| compound | symmetry | system | functional | remark | result | measured |
|---|---|---|---|---|---|---|
| hafnium nickel nitride (Hf₃NiN) | Cmcm, #63 | - | DFT (r2SCAN) | - | ΔHf -1.08 eV/atom | - |
| calcium rhodium arsenide (Ca₂Rh₃As) | R3̄m, #166 | -1% biaxial strain in the (0001) plane | PBEsol+DMFT | - | largest long-lived d-shell local moment in the paramagnetic state 0.054 μB; max. instantaneous d moment 1.091 μB; effective mass enhancement 1.119 | - |
| ordered MgSe₀.₇₅Te₀.₂₅ | Cm, #8 | -0.5% uniaxial strain along [010] | DFT (r2SCAN) | - | cell volume per atom 28.0 A^3/atom | - |
| ferroelectric LiNbO₃ | - | -1% biaxial strain in the (11-20) plane | GW (G₀W₀@HSE06) | - | calculated band-gap energy 5.67 eV | unstrained LiNbO3 (R3c): band gap 4.09 eV (UV absorption edge) |
| ordered MgSe₀.₅Te₀.₅ | I4̄2d, #122 | -1.5% biaxial strain in the (100) plane | hybrid DFT (HSE06) | - | calculated band-gap energy 3.24 eV | - |
| SrTeF₆ | C2/m, #12 | - | DFT (r2SCAN) | without LO-TO splitting | ω_max(Γ) 562 1/cm | - |
| FeB-type TiSi | Pnma | +1.12% shear strain between [100] and [010] | DFT (r2SCAN) | - | calculated band-gap energy 0.00 eV | unstrained TiSi (Pnma): band gap 0 eV (metallic, no gap) |
| Zr₂Mg intermetallic | I4/mmm, #139 | on the lattice of Zr2Cd | PET-OMAD-S (machine-learned potential) | without LO-TO splitting | ω_max(Γ) 254 1/cm | - |
| MgZrAu₂ intermetallic | P6₃/mmc, #194 | - | PET-MAD-S 1.6 (machine-learned potential) | - | ΔHf -0.58 eV/atom | - |
| barium oxide (BaO) | P6₃/m, #176 | - | DD-r2SCANH | - | calculated band-gap energy 3.78 eV | BaO (NaCl structure, Fm-3m): band gap 3.98 eV (2 K, direct, at X) |
| Th2As2Se | P-3m1 | - | mBEEF | - | ΔHf -1.26 eV/atom | - |
| Sr₂IrPtCN | F222, #22 | - | hybrid DFT (HSE06) | - | calculated band-gap energy 0.00 eV | - |
| cesium indium tungsten oxide (CsInW₂O₈) | P3̄m1, #164 | -3% biaxial strain in the (10-10) plane, other dimensions held | DFT (r2SCAN) | - | static dielectric constant κ 5.3 | - |
| TiNb₂Mn₃ intermetallic | P4/mmm, #123 | +1% uniaxial strain along [100], other dimensions held | SevenNet-l3i5 (machine-learned potential) | without LO-TO splitting | ω_max(Γ) 288 1/cm | - |
| Na₂TeBr₄I₂ | C2/m, #12 | - | PET-OMAD-S+D3(BJ) (machine-learned potential) | - | ΔHf -1.08 eV/atom | - |
| cadmium oxide (CdO) | Fm3̄m, #225 | -1.2% biaxial strain in the (001) plane | DFT-PBEsol | - | DOS near EF (about ±0.2 eV) 0.174 states/eV per atom; mean Fermi speed 2.322 10⁵ m/s; strain energy 2.788 meV atom⁻¹; mean in-plane normal stress in the tension-positive convention -2.849 GPa | - |
| LaNi₅Al₂ intermetallic | I4/mmm, #139 | - | DFT (r2SCAN) | - | ΔHf -0.34 eV/atom | - |
| Ag₃AsSe₄ | P4̄3m, #215 | - | PBEsol+SOC | doubtful | DOS near EF (about ±0.2 eV) 0.418 states/eV per atom | - |
| barium sulfide (BaS₂) | Immm, #71 | - | RPA@r2SCAN | - | ΔHf -1.75 eV/atom | - |
| Zr₄CdGa intermetallic | I422, #97 | +1% uniaxial strain along [110] | DFT (r2SCAN) | without LO-TO splitting | ω_max(Γ) 251 1/cm | - |
| scandium palladium phosphide (ScPdP) | F4̄3m, #216 | - | MS2 | - | cell volume per atom 17.8 A^3/atom | - |
| ordered Cu₂ZnSi₀.₅Ge₀.₅Se₂.₅S₁.₅ | P1, #1 | - | PET-OMat-S (machine-learned potential) | - | bulk elastic modulus 65 GPa | - |
| Ca₂CN₂I₂ | C2/m, #12 | - | DFT (r2SCAN) | - | CBM effective mass 0.82 m0 | - |
| BaPdZn₂ intermetallic | R3m, #160 | - | r2SCAN+SOC | - | DOS near EF (about ±0.2 eV) 0.556 states/eV per atom; mean Fermi speed 5.399 10⁵ m/s | - |